Simulation summary

compound  space group  system  method  remark  result  experimental value
CdMnS2  Cm  on the lattice of CdZnS2  PBE  -  maximum atom-resolved spin moment 4.142 μB  -
Cr2AlC MAX phase  -  -  LDA  doubtful: it includes the strain energy of another functional's geometry  heat of formation -0.2 eV/atom  -
calcite LuBO3  -  -1% biaxial strain in the (0001) plane  r2SCAN  -  cell parameter a 4.878 Å; c-axis length 16.38 Å; D_calc 6.901 g/cm^3; mean NN distance 1.548 Å; shortest O nearest-neighbour distance 1.377 Å; maximum first-shell O–neighbour separation r_max 1.377 Å  unstrained LuBO3 (calcite type, R-3c): a = 4.913, c = 16.214 Å; unstrained LuBO3 (phase not stated): density = 6.9 g/cm³
Se  Pmma  -  PBEsol  -  V/N 22 Å^3/atom  Se (P21/c): volume = 30.13 Å³/atom (diffraction)
Zr4Co7Ge6  Im-3m  -  PBEsol  -  D(E) averaged from about 0.4 eV below to about 0.4 eV above EF 0.494 states/eV per atom  -
marcasite-type RuAs2  -  +1.5% uniaxial strain along [010]  r2SCAN  without LO-TO splitting  highest optical phonon frequency at Γ 296 cm⁻¹  -
Mn6IrPt  P-6m2  +1.5% biaxial strain in the (0001) plane, other dimensions held  PET-OMat-S (machine-learned potential)  -  elastic strain energy 6.744 meV atom⁻¹; average in-plane stress (σxx + σyy)/2 (tensile > 0) 5.566 GPa  -
BiScO3  R3m  -  PBEsol  -  calculated VBM–CBM gap 2.8 eV  -